How well do first-principles methods describe C6H13N3O2S (P-1)?

Volume: calculated: r2SCAN+rVV10 8.73 Å³/atom | experiment: 9.25 Å³/atom (173 K, diffraction)